Within r²SCAN, HfPd6Ge6 (P6/mmm) is found to have an atomic volume of 16.3 Å³ per atom.
Within PET-OMat-S+D3(BJ) (machine-learned potential), Bi2Ge3O9 (P6_3/m) is found to have an atomic volume of 15.1 Å³ per atom. Experimentally, it has a volume of 14.86 Å³/atom (diffraction).